DFT results

[DFT (LDA)] antimony telluride (R-3m): lowest ω_opt(Γ) (< 0 if imaginary) = 54.69 cm-1
[DFT (PBE)] Sr2IrNiO6 (I4/m): length of lattice vector a = 5.552 Å, c = 8.040 Å, density = 6.997 g/cc, mean nearest-neighbor separation = 2.091 Å, distance from nickel to the closest atom in its first coordination shell = 2.029 Å, longest Ni bond length in the first coordination shell = 2.054 Å
[GFN1-xTB (tight binding)] ordered Mo0.5W0.5S2 (P-6m2), biaxial ε_∥ = +0.5%, (0001) plane (remark: doubtful: it relaxed to a cell whose proportions differ from the given one's by over 8%): lowest ω_opt(Γ) (< 0 if imaginary) = 22.89 cm-1
[DFT (PBE)] bismuth telluride, isolated sheet: length of lattice vector a = 4.429 Å, mean nearest-neighbor separation = 3.124 Å, distance between the outermost atomic planes = 7.572 Å
[HSE06@PBE] Al6P5As (P-4m2): calculated E_g = 2.1 eV
[DFT (PBEsol)] face-centered cubic iridium: density = 22.72 g/cc, mean nearest-neighbor separation = 2.708 Å, length of lattice vector a = 3.830 Å, average nearest-neighbor distance at the 12-coordinate Ir site = 2.708 Å [experiment: density 22.4 g/cm³ (fcc, 293 K), a = 3.837 Å (fcc, synchrotron powder XRD)]
[DFT (LDA)] NaLi2CuTiSe4 (P-42m), -3% biaxial strain in the (001) plane (remark: doubtful): electron effective mass = 1.20 m_0
[DFT (LDA)] AgCdN (P-6m2) (remark: without LO-TO splitting): top zone-centre optical mode = 621 cm-1
[MACE-MPA-0 (machine-learned potential)] KLiTa2Se6 (R3) (remark: without LO-TO splitting): top zone-centre optical mode = 266 cm-1
[rev-vdW-DF2] ordered MoSe0.5Te1.5 (P-6m2) (remark: doubtful): c = 27.82 Å
[DFT (PBEsol)] In2BPSb2 (Imm2): density = 5.646 g/cc, mean nearest-neighbor separation = 2.459 Å, length of lattice vector a = 3.939 Å, unit-cell parameter b = 4.149 Å, c = 18.53 Å, average nearest-neighbor distance at the 4-coordinate B site = 2.283 Å
[DFT (r2SCAN)] FeCu3Co4Mn4Ni4 (I4mm), at 10 GPa: near-Fermi-level density of states (DOS, window half-width ≈ 0.4 eV) = 0.691 states/eV per atom, electron spin polarization in an energy window around E_F = -31.22 %, maximum spin magnetic moment on a single atom = 3.239 μB
[PBE+D3(BJ)] InVN2Cl2 (Cm): calculated E_g^dir = 1.435 eV
[r²SCAN+D3(BJ)] Bi8Te9 (R-3m), biaxial ε_∥ = +1%, (0001) plane: length of lattice vector a = 4.457 Å, c = 104.5 Å, density = 7.819 g/cc, mean nearest-neighbor separation = 3.103 Å, distance from tellurium to the closest atom in its first coordination shell = 3.069 Å, longest Te bond length in the first coordination shell = 3.274 Å [experiment: unstrained Bi8Te9 (R-3m): a = 4.41, c = 103 Å (diffraction)]
[PET-OMAD-S (machine-learned potential)] Ta6CN2 (P312), biaxial ε_∥ = +1.6%, (10-10) plane: V/N = 13 Å^3/atom
[SevenNet-l3i5 (machine-learned potential)] CsAlSiO4 (P6_3): lowest ω_opt(Γ) (< 0 if imaginary) = 63.80 cm-1
[DFT (PBEsol)] SnPtS4, isolated sheet, ε_biax = +1.2% in plane: E_vac − E_CBM = 4.9 eV
[DFT (LDA)] theta-tantalum nitride, biaxial ε_∥ = +3%, (0001) plane: near-Fermi-level density of states (DOS, window half-width ≈ 0.2 eV) = 0.049 states/eV per atom, strain energy = 47.30 meV/atom, mean biaxial stress (tension positive) = 23.01 GPa
[DFT (PBEsol)] ε-iron monosilicide (P2_13), biaxial ε_∥ = +1.6%, (001) plane: V/N = 11 Å^3/atom
[PET-OMat-S (machine-learned potential)] In3As2Sb (P3m1): incompressibility = 42 GPa
[DFT (PBEsol)] Co2Cu (P-3m1), -1.5% biaxial strain in the (0001) plane: net magnetization = 1.0 μB/atom
[DFT (PBEsol)] ScLuO3 (P2_1/m): G_Hill = 47.53 GPa, isotropic Young's modulus in the Voigt–Reuss–Hill (VRH) scheme = 128.9 GPa, Poisson's ratio (Voigt–Reuss–Hill average) = 0.356, v_L (polycrystal) = 5.309 km s⁻¹, speed of sound (shear waves, polycrystal) = 2.510 km s⁻¹
[MACE-MPA-0 (machine-learned potential)] ZrSn3O8 (P2): formation energy from the elements = -2.2 eV/atom
[DFT (PBEsol)] ordered Hf0.25Ti0.75O2 (Immm), biaxial ε_∥ = +0.75%, (001) plane: lowest ω_opt(Γ) (< 0 if imaginary) = -93.99 cm-1, average high-frequency dielectric constant = 7.083, directionally averaged long-wavelength refractive index = 2.662
[DFT (r2SCAN)] InNbO4 (Cmmm): electron effective mass = 0.72 m_0
[DFT (r2SCAN)] Pb2Bi2Te5 (Cm) (remark: doubtful: the gap is so narrow that the bands may be inverted): electron effective mass = 0.11 m_0
[revPBE] InAuP2 (R3m) (remark: doubtful: it includes the strain energy of another functional's geometry): formation energy from the elements = 0.2 eV/atom
[SevenNet-l3i5 (machine-learned potential)] CaPd2As2 (I4/mmm), biaxial ε_∥ = +1%, (001) plane (remark: without LO-TO splitting): top zone-centre optical mode = 237 cm-1
[DFT (PBE)] MgZn5O6 (P31m), biaxial ε_∥ = -1.5%, (0001) plane: V/N = 12 Å^3/atom
[DFT (PBEsol)] SnHfO4 (P-42_1m), [110] axis strained uniaxially by +3%: calculated E_g = 2.4 eV
[PBE+U] LiCr3Zn2O8 (R-3m): formation energy from the elements = -2.1 eV/atom
[PET-MAD-S 1.6 (machine-learned potential)] TiPt3Si4 (Pm): G_Hill = 62.34 GPa, isotropic Young's modulus in the Voigt–Reuss–Hill (VRH) scheme = 164.5 GPa, Poisson's ratio (Voigt–Reuss–Hill average) = 0.320, v_L (polycrystal) = 4.808 km s⁻¹, speed of sound (shear waves, polycrystal) = 2.476 km s⁻¹, Debye temperature Θ_D from the average sound velocity = 333.1 K